Simulation summary

According to MS2, Ti2WSi2Ge4 (C2) has a calculated bandgap energy of 0.0 eV.
In experiments on unstrained AlSb (sphalerite, F-43m), the band gap is 1.6 eV (298 K). At the GW (G0W0 from LDA) level, cubic AlSb (+3% equibiaxial strain in (001), other strain components zero) shows a calculated bandgap energy of 1.4 eV.
At the GGA-PBE level, MnFe2Pt3Ni6 (Pmm2) (+4.5% shear strain between [001] and [100]) shows a calculated bandgap energy of 0.0 eV.
At the PW91 level, HfGeO4 (Cmmm) (+1.8% shear, axes [001] and [100]) shows a calculated bandgap energy of 1.6 eV.
According to GGA-PBE, ZnSiN2 (P3m1) (+1.6% uniaxial strain along [1-100]) has a calculated bandgap energy of 0.7 eV.
Experiment gives unstrained ZnTe (phase not stated) a band gap of 2.25 eV (direct, mainly room-temperature values). According to LDA, ZnTe (P6_3mc) ((0001) plane strained biaxially by -2%) has a calculated bandgap energy of 1.1 eV.
According to HSE06@PBE, CsKSnCl6 (F-43m) (under uniaxial strain of -1.6% in the [001] direction) has a calculated bandgap energy of 3.8 eV.
According to PBE0, ZrTiSi2O8 (P3) has a calculated bandgap energy of 6.8 eV.
According to AM05, ZrNiSi2 (Pmn2_1) ((010) plane strained biaxially by -1.5%) has a calculated bandgap energy of 0.0 eV.
At the HSE06+D3(BJ) level, Al2PAs (R3m) shows a calculated bandgap energy of 2.0 eV.
According to HSE06, In3GaSe3S (P3m1) ((0001) plane strained biaxially by +2%) has a calculated bandgap energy of 0.8 eV.
Experimentally, GaTe0.5Se0.5 (alloy, monoclinic, C2/m) has a band gap of 1.8 eV (nanostructure, photoluminescence). At the HSE06@PBE level, ordered GaTe0.5Se0.5 (R3m) ((0001) plane strained biaxially by -2.25%) shows a calculated bandgap energy of 1.1 eV.
According to GGA-PBEsol, TiGeSi2N4O2 (P1) (under uniaxial strain of +2% in the [010] direction) has a calculated bandgap energy of 2.5 eV.
According to GGA-PBEsol, Cd4ZnS3Se2 (R3m) (+2.4% equibiaxial strain in (0001), other strain components zero) has a calculated bandgap energy of 0.5 eV.
According to HSEsol, InMnCl3 (R3m) (remark: not the ground state) has a calculated bandgap energy of 3.6 eV.
According to rSCAN, Nb3Al5 (Pmmm) (+1.5% biaxial strain in the (001) plane) has a calculated bandgap energy of 0.0 eV.
At the GGA-PBE level, BaZrPb6 (P4/mmm) (keeping the BaZrIn6 lattice) shows a calculated bandgap energy of 0.0 eV.
In experiments on unstrained Si3N4 (amorphous), the band gap is 5.0 eV (approximate value). At the LDA level, Si3N4 (Fd-3m) (keeping the Ge3N4 lattice) shows a calculated bandgap energy of 2.6 eV.
At the GLLB-SC level, a sheet of SnGeSe2 shows a calculated bandgap energy of 1.8 eV.
In experiments on unstrained In0.5Ga0.5Sb (alloy, F-43m), the band gap is 0.34 eV. At the GGA-PBE level, ordered In0.5Ga0.5Sb (P3m1) (under uniaxial strain of -3% in the [11-20] direction, other dimensions fixed) shows a calculated bandgap energy of 0.0 eV.
When unstrained AlN (P63mc) is measured, the band gap is 6.1 eV (direct). At the HSE06 level, AlN (Fm-3m) (+1.6% biaxial strain in the (111) plane, other dimensions held) shows a calculated bandgap energy of 5.7 eV.
At the rSCAN level, In2GaAlO6 (P-6m2) (+1% biaxial strain in the (11-20) plane) shows a calculated bandgap energy of 2.4 eV.
According to LDA, Fe3Co3Si2 (R3m) (+1% equibiaxial strain in (0001), other strain components zero) has a calculated bandgap energy of 0.0 eV.
According to PBE0, a 2D sheet of GaS (biaxially strained in plane by +2.4%) has a calculated bandgap energy of 3.3 eV.
Measurements on unstrained Mg3P2 (Ia-3) find a band gap of 1.6 eV (approximate value). At the GW (G0W0 from LDA) level, Mg3P2 (P-3m1) (-0.5% biaxial strain in the (0001) plane) shows a calculated bandgap energy of 2.0 eV.
Measurements on Hf0.5Ti0.5O2 (orthorhombic, Pbcn) find an optical gap of 3.42 eV (film, as deposited, indirect allowed transition, XPS Hf:Ti 0.48:0.52, optical absorption). According to HSE06, ordered Hf0.5Ti0.5O2 (C2/m) ((010) plane strained biaxially by +3%) has a calculated bandgap energy of 4.2 eV.
According to RPBE, Co3NiCu3Zn (P-6m2) (under 8 GPa) has a calculated bandgap energy of 0.0 eV.
At the GGA-PBEsol level, ScInGaAlN4 (P1) (ordered P1 structure with 56% unlike-atom pairs) shows a calculated bandgap energy of 1.7 eV.
At the HSE06 level, SiAsI (P3m1) (remark: doubtful: the step to a band edge, which was taken from another method's bands, may not hold here) shows a calculated bandgap energy of 0.0 eV.
At the HSE06@PBE level, Pb2SiGeN4 (P3m1) shows a calculated bandgap energy of 1.4 eV.
As measured, Sb2Te3 (R-3m) has a band gap of 0.3 eV (300 K). At the optB88-vdW level, beta-Sb2Te3 (C2/m) shows a calculated bandgap energy of 0.0 eV.
At the PBEsol+D3 level, a 2D sheet of ordered In0.5Ga0.5Se shows a calculated bandgap energy of 1.7 eV.